Within r2SCAN+SOC, a (10-10)-oriented Sc8Te surface (No. 189) (slab thickness = 7.2 Å) is found to have a work function of 3.4 eV.
A (100)-oriented film of CoZnSn (~10 Å thick, indexed on the ordered crystal's axes, outermost Co replaced by Mn) was studied in HSE06 (remark: doubtful: the cells may be in different spin or electronic states, so their differences needn't come from the stated change), where its work function equals 4.4 eV.
a (110)-oriented Pt5Au surface (No. 123) (slab thickness = 5.9 Å) was studied in PBEsol, where its work function equals 5.7 eV.
A 2D sheet of niobium(IV) telluride (No. 194) (1-layer-thick film) was studied in rev-vdW-DF2, where its work function equals 4.8 eV.
Within r2SCAN+D3(BJ), a (001)-oriented Sr4Ag surface (No. 87) (slab thickness = 6.0 Å) is found to have a work function of 2.8 eV.
A (0001)-oriented film of NbCo3 (film thickness ~14 Å) was studied in vdW-DF2, where its work function equals 5.1 eV.
Within HSE06, a (11-20)-oriented SrGaSi surface (No. 187) (slab thickness = 10.4 Å) is found to have a work function of 3.7 eV.
a (11-20)-oriented LaZnAsN surface (No. 160) (slab thickness = 4.0 Å) was studied in mBEEF, where its work function equals 4.1 eV.
Experiment gives PtSn4 (orthorhombic PtSn4, Ccce) a work function of 4.7 eV (film, (010) face, photoemission secondary electron cut-off). Within PBEsol, a (001)-oriented PtSn4 surface (No. 125) (slab thickness = 11.2 Å) is found to have a work function of 4.3 eV.
The (110) surface of K3ReH6 (Fm-3m) (9.0 Å film) was studied in PBEsol, where its work function equals 2.0 eV.
Within r²SCAN, a (100)-oriented TaRhCoZn surface (No. 119) (slab thickness = 8.0 Å) is found to have a work function of 4.6 eV.
The (100) surface of UCuPO (P4/nmm) (3.7 Å film) was studied in PBEsol, where its work function equals 4.0 eV.
a (100)-oriented Zr2PtGe surface (No. 11) (slab thickness = 10.2 Å) was studied in HSE06, where its work function equals 3.8 eV.
Within v2-sregTM, a (001)-oriented TaAlB surface (No. 63) (slab thickness = 7.7 Å) is found to have a work function of 4.2 eV.
a (100)-oriented Pd7GaAs2 surface (No. 139) (slab thickness = 5.9 Å) was studied in r²SCAN, where its work function equals 4.5 eV.
a (11-20)-oriented Ag3Te surface (No. 194) (slab thickness = 9.2 Å) was studied in PBEsol, where its work function equals 4.6 eV.